Calculated properties

Within PBEsol+D3(BJ)+SOC, Al3AsSb2 (P3m1) (at 1 GPa) is found to have a calculated band gap of 0.21 eV.

Within HSE06, the tin zinc selenide SnZnSe2 (R3m) (on the lattice of SnZnS2) is found to have a calculated band gap of 0.80 eV.

In2Ga2P3Sb (R3m) was studied in r2SCAN, where its electronic DOS in a window of about ±0.2 eV centered on the Fermi energy equals 0.021 states/eV per atom.

orthorhombic vanadium(V) oxide (Pmmn) (-0.5% biaxial strain in the (001) plane) was studied in PBEsol, where its mean atomic volume equals 12.8 Å3/atom. As measured, unstrained V2O5 (Pmmn) has a volume of 12.65 Å³/atom (diffraction).